crystal & symmetry & case & method & remark & V/N [Å³/atom] & lab value \\
\hline
Ta$_{5}$Cr$_{2}$ & R$\bar{3}$m & +1.5% biaxial strain in the (0001) plane & PET-OMAD-S (machine-learned potential) & - & 16.0 & - \\
LiGaCl$_{4}$ & I$\bar{4}$ & at 0.5 GPa & HSE06 & doubtful: two programs disagree under PBEsol & 26.8 & - \\
Mg6RuS6O2 & I4/mmm & - & PBEsol & - & 16.6 & - \\
modified spinel Zn$_{2}$SiO$_{4}$ & - & - & r2SCAN & - & 9.9 & volume 9.90 Å³/atom (diffraction) \\
cubic SrMn$_{7}$O$_{12}$ & - & -3% biaxial strain in the (001) plane & r2SCAN & - & 9.8 & - \\
monoclinic Pt$_{3}$Si & - & - & PBEsol & - & 14.6 & - \\
Ti$_{4}$AlSiC$_{2}$ & P$\bar{6}$m2 & - & PBEsol & - & 13.1 & - \\
BaPdS$_{3}$ & P6$_{3}$/mmc & - & N12 & - & 22.3 & - \\
TiSnPt$_{2}$S$_{8}$ & C2/m & - & PBEsol & - & 20.4 & - \\
BaZr$_{4}$O$_{9}$ & Pmmn & - & rigid-ion Morse (force field) & - & 15.6 & - \\
La$_{2}$Zn$_{5}$Al$_{3}$ & P$\bar{4}$m2 & at 1.5 GPa & HISS+SOC & - & 19.8 & - \\
Sr$_{2}$Pd$_{4}$As$_{3}$ & I$\bar{4}$m2 & +0.5% biaxial strain in the (001) plane & r2SCAN & - & 21.0 & - \\
WMo$_{6}$ & C2/m & -0.8% biaxial strain in the (001) plane & PBEsol & - & 15.3 & - \\
NiIr$_{2}$Cu$_{5}$ & Pmmm & - & r2SCAN & - & 12.3 & - \\
Mg$_{2}$WO$_{5}$ & Cmcm & - & WC & - & 12.3 & - \\
Hg7STe6 & I-4m2 & - & PET-OMat-S (machine-learned potential) & - & 35.4 & - \\